First-principles data

crystal  space group  case  theory  remark  result  measured
Fe<sub>3</sub>Co<sub>2</sub>Pt<sub>7</sub>  #115  -  DFT-PBEsol  -  formation energy -0.17 eV/atom  -
alpha-quartz silica  -  -  DFT-r2SCAN  -  density 2.630 g/cm³; mean distance to the nearest neighbour 1.613 Å; lattice constant a 4.923 Å; lattice constant c 5.421 Å; shortest distance from Si to another atom 1.613 Å  density 2.65 g/cm³ (α-quartz (low quartz)), a = 4.9, c = 5.39 Å (α quartz, 298 K)
Fe<sub>2</sub>CoPd  #187  -  SevenNet-0 (machine-learned potential)  -  elastic constant C44 35.68 GPa; Poisson's ratio (Hill average) 0.411; longitudinal speed of sound in a polycrystal 5.156 km/s; transverse speed of sound in a polycrystal 2.001 km/s; elastic Debye temperature 284.7 K  -
CsCl-type HfRu  -  -  LAK  -  density of states within about 0.2 eV of the Fermi level 0.147 states/eV per atom  -
In<sub>2</sub>Ge<sub>4</sub>O<sub>11</sub>  #2  -  MACE-MPA-0+D3(BJ) (machine-learned potential)  -  bulk modulus 42 GPa  -
2H beta-CuCNS  -  -  DFT-PBEsol  -  formation energy 0.14 eV/atom  -
cubic scandium nitride  -  using the HfN cell parameters  DFT-PBE  without LO-TO splitting  highest zone-center phonon 261 cm-1  ScN (Fm-3m): highest zone-centre phonon 340.7 cm⁻¹ (film, spectroscopic ellipsometry)
TaWGe<sub>4</sub>  #65  -  RPBE  doubtful: it includes the strain energy of another functional's geometry  formation energy 0.07 eV/atom  -
In2O  Pn-3m  -  RPBE+D3  -  volume 22.9 Å³/atom  -
HfTi<sub>3</sub>Si<sub>2</sub>Ge<sub>2</sub>  #6  +2% strain applied along the [100] axis  DFT-PBEsol  -  longest distance from Ti to its first shell of neighbours 2.944 Å; mean transverse strain -0.467 %  -
InGaB2N4  P-42m  -  DFT-PBE  -  bulk modulus 222 GPa  -
Si<sub>8</sub>CGe<sub>7</sub>  #38  -  DFT-r2SCAN  -  lattice constant a 3.821 Å; lattice constant b 15.24 Å; lattice constant c 10.79 Å; density 3.939 g/cm³; mean distance to the nearest neighbour 2.270 Å; shortest distance from Si to its first shell of neighbours 1.944 Å  -
PdNi<sub>2</sub>  #71  -  LAK  -  calculated band gap 0.00 eV  -
Ge<sub>3</sub>SnTi<sub>2</sub>O<sub>9</sub>  #123  -  MACE-MPA-0 (machine-learned potential)  -  volume 12.3 Å³/atom  -
zinc oxide (ZnO)  -  applied [11-20]–[0001] shear of +4.5%  HSE06@PBE  -  calculated band gap 2.62 eV  unstrained ZnO (hexagonal, P63mc): band gap 3.3 eV
ordered CdS<sub>0.5</sub>Te<sub>0.5</sub>  #123  -  SevenNet-l3i5 (machine-learned potential)  -  formation energy -0.33 eV/atom  -
Mg3SeTe2  I-4m2  -  SevenNet-0 (machine-learned potential)  without LO-TO splitting  highest zone-center phonon 273 cm-1  -
Li<sub>4</sub>Ru<sub>3</sub>NiO<sub>8</sub>  #166  -  PET-OMat-S (machine-learned potential)  -  volume 9.3 Å³/atom  -
1T-PtSe2  P-3m1  -  DFT (LDA)  doubtful  mean Fermi velocity 4.925 10⁵ m/s  -
In<sub>2</sub>AlBAs<sub>4</sub>  #8  -  DFT-r2SCAN  doubtful: the result may have an error that comes from the set-up or the analysis  mean distance from the As site to its first shell of neighbours 2.367 Å  -
ordered Al<sub>3</sub>Si<sub>0.5</sub>Ge<sub>0.5</sub>  #187  +3% strain along [1-100], no Poisson relaxation  DFT-PBE  doubtful: the k-mesh, or the interpolation on it, may be too coarse  density of states within about 0.2 eV of the Fermi level 0.455 states/eV per atom  -
CdHgZnTe<sub>3</sub>  #44  -  AM05  -  electron effective mass 0.04 m_e  -
InAl<sub>2</sub>BP<sub>4</sub>  #156  +0.75% strain applied along the [0001] axis  PET-OMAD-S (machine-learned potential)  -  volume 19.4 Å³/atom  -
In2GaAlS6  P-6m2  at 4 GPa  PET-OMAD-S (machine-learned potential)  without LO-TO splitting  highest zone-center phonon 477 cm-1  -